Computed values

Mg-Hg-Ga compound Mg5Hg2Ga (space group I4/mcm) | r2SCAN | net spin moment 0.00 μB/atom
HgBeTe2 (space group I-42d) | r2SCAN+rVV10 | ΔEf -0.30 eV/atom
CrB-type SrGe (space group Cmcm) | r2SCAN+rVV10 | crystallographic density Dx 4.69 g/cc | energy relative to competing phases -48 meV per atom | crystal binding energy relative to isolated atoms 3.74 eV/atom | Fermi-level density of states 0.27 per eV per atom
Mo2HfCrBa4O12 (space group R-3m) | r2SCAN | mean atomic volume 13.3 Å^3/atom
dimorphite (As4S3) | r2SCAN+rVV10 | calculated band gap 2.25 eV
CdZnNi2Pt2O8 (space group C2221) | r2SCAN+U | net spin moment 0.00 μB/atom
WNiB (tungsten nickel boride) (space group Pnma) | r2SCAN | rigidity modulus 177 GPa | E 451 GPa
Pt2SnO6 (platinum tin oxide) (space group C2/m), (001) facet | r2SCAN | surface formation energy 0.46 J/m²
RuScNOF6 (space group Aea2) | optB86b-vdW | crystallographic density Dx 3.47 g/cc | energy relative to competing phases 45 meV per atom
GaAsHI (space group P3m1) | an independent-particle absorption spectrum (r2SCAN, shifted to HSE06's gap) | calculated offset of the absorption edge above Eg 0.04 eV | Δn at 589 nm 0.170 | refractive index n (λ = 589 nm) 2.67
ZnAl2SiAs4 (space group I-42m) | DD-r2SCANH with spin-orbit coupling | minimum direct energy gap less the fundamental gap with the dielectric-dependent hybrid DD-r²SCANH 0.00 eV
Sn5SeS4 (space group Ama2) | HSE06 | calculated Eg (direct) 1.28 eV; vs experiment: SnS0.8Se0.2 (alloy, orthorhombic, Pnma): smallest direct gap 1.2 eV (film, UV-Vis transmission)
cinnabar-type HgSe (space group P3121) | HSEsol | calculated Eg (direct) 1.43 eV | calculated band gap with SOC 1.31 eV | crystallographic density Dx 9.00 g/cc | energy relative to competing phases 36 meV per atom; vs experiment: HgSe (F-43m): band gap 0.0 eV (zero-gap material); HgSe (zincblende, F-43m): density 8.24 g/cm³ (calculated from unit cell)
TcRuSi (technetium ruthenium silicide) (space group Pnma) | r2SCAN | net spin moment 0.00 μB/atom
Ba2CaSb2 (barium calcium antimonide) (space group I-42d) | r2SCAN+rVV10 | mean atomic volume 39.7 Å^3/atom
Hf-V compound Hf3V (space group Cmcm) | r2SCAN | mean atomic volume 20.6 Å^3/atom